Benchmark for Fe2(C2O4)(HPO4)2·2H2O (P-1)

Volume
- calculated, r2SCAN+U+rVV10: 10.13 Å³/atom
- calculated, r2SCAN+rVV10: 10.13 Å³/atom
- expt.: 10.45 Å³/atom (293 K, diffraction)